DFT results

r²SCAN gives Al3Be2Ni4 (I4/mmm) a net magnetic moment μ of 0.00 μB/atom.
r²SCAN predicts that Cs3Ag2AuSb2 (C2/m) has a density of 5.82 g/cm³, a ΔE vs. competing phases of -4 meV per atom and a cohesive energy E_c of 2.53 eV atom⁻¹.
r²SCAN+rVV10 gives AlRbSe2 (I-4m2) a volume of 27.0 A^3/atom.
r²SCAN+D4 gives SiH2S (C2/m) a volume of 15.3 A^3/atom.
PBE gives lanthanum orthoborate (LaBO3) (R-3c) a net magnetic moment μ of 0.00 μB/atom.
PBE+U predicts that CoNiAc2O6 (R-3) has a density of 8.96 g/cm³.
r²SCAN gives PdBa2Ge2O7 (C2/c) a volume of 16.3 A^3/atom.
r²SCAN+rVV10 predicts that PtCoFe2 (P4/mmm) has a net magnetic moment μ of 0.00 μB/atom.
r²SCAN gives Al5Ni8Mn3 (Pm-3m) a net magnetic moment μ of 0.89 μB/atom.
r²SCAN+rVV10 gives Cr2Cs3H3F6 (R3m) an enthalpy of formation of -2.22 eV atom⁻¹.
r²SCAN+D4 gives As2O3 (P2/c) a volume of 14.1 A^3/atom. In the lab, As2O3 (P21/c) shows a volume of 16.34 Å³/atom (298 K, diffraction).
r²SCAN gives Pb4PdBa5 (P-1) a volume of 39.8 A^3/atom.
HSE06 predicts that MgS2O7 (C2) has a theoretical minimum direct band gap of 7.73 eV, a density of 2.32 g/cm³ and a ΔE vs. competing phases of 32 meV per atom.
r²SCAN, with a core hole predicts that C3HS5Cl (P1) (element: C) has an average C 1s binding energy (core-hole method) of 284.67 eV and a largest C 1s core-level shift between any two sites of 0.83 eV.
r²SCAN gives Cs3Bi (Fm-3m) a net magnetic moment μ of 0.00 μB/atom.
an optimally tuned hybrid (PBE-based, with a spin-orbit correction) predicts that indium monobromide (InBr) (Cmcm) has a theoretical direct–fundamental bandgap difference (optimally tuned hybrid functional) of 0.40 eV.
r²SCAN with independent particles and G0W0's gap, at 589 nm gives Th2YSiN5 (P4/ncc) (gap: G0W0, wavelength: 589, thickness: 500) a real part of the refractive index at 589 nm (provided the direct gap exceeds the photon energy) of 2.73 and a birefringence Δn at 589 nm for a photon energy below the direct gap of 0.048.
r²SCAN+U predicts that CoKCsO3 (Ama2) has a net magnetic moment μ of 0.00 μB/atom.
a study of an altermagnet's splitting in HSE06 (with r²SCAN's k-mesh correction) predicts that Co2I3Cl (C2) (remark: from a coarse k-mesh) has a HSE06 mean altermagnetic band splitting of 0.086 eV.
r²SCAN predicts that BeCuMg (P4122) has a net magnetic moment μ of 0.00 μB/atom.
r²SCAN gives PbLaNa (Pnma) a net magnetic moment μ of 0.00 μB/atom.
PBE gives Sn4SrCs2 (Cmcm) a volume of 50.3 A^3/atom.
r²SCAN+D4 gives CHONS (P-1) an enthalpy of formation of -0.17 eV atom⁻¹.
r²SCAN predicts that Fe2TeO6 (P42/mnm) has a density of 5.75 g/cm³, a ΔE vs. competing phases of -74 meV per atom and a cohesive energy E_c of 4.61 eV atom⁻¹.
r²SCAN+rVV10 predicts that TiNaCsS3 (Cmcm) has a volume of 26.1 A^3/atom.
r²SCAN+U predicts that Co3O7P (R3m) has an enthalpy of formation of -1.55 eV atom⁻¹.
r²SCAN gives BaLi2F4 (I422) a density of 3.78 g/cm³, a ΔE vs. competing phases of 118 meV per atom and a cohesive energy E_c of 4.74 eV atom⁻¹.
r²SCAN gives Sn4CoLa2 (Amm2) a maximum local magnetic moment of 1.32 Bohr magnetons, a magnetic polarization J of 0.00 T, a magnitude of the spin polarization at the Fermi level of 0.0 % and an energy gain of the FM state over the most stable alternative spin configuration of -23 meV per magnetic atom.
r²SCAN predicts that NiCo3Ta2 (R-3m) has a density of 12.89 g/cm³, a ΔE vs. competing phases of 58 meV per atom, a cohesive energy E_c of 5.93 eV atom⁻¹ and a total DOS at the Fermi energy of 0.90 per eV per atom.
r²SCAN predicts that Mn3Fe2B2 (C2/c) has an enthalpy of formation of -0.11 eV atom⁻¹.
r²SCAN predicts that Rh6RuCr2W (Amm2) has a bulk modulus B_0 of 251 GPa.
r²SCAN gives Re2AgO8 (P-1) (remark: the magnetic order is undecided) a maximum local magnetic moment of 0.51 Bohr magnetons, a magnetic polarization J of 0.06 T and an energy gain of the FM state over the most stable alternative spin configuration of 0.0 meV per magnetic atom.